DFT (LDA) gives 21R-SiC in R3m (+1% biaxial strain in the (11-20) plane) a calculated band gap of 1.69 eV. Experiment gives unstrained SiC (21-layer polytype, R3m) a band gap of 2.85 eV (optical).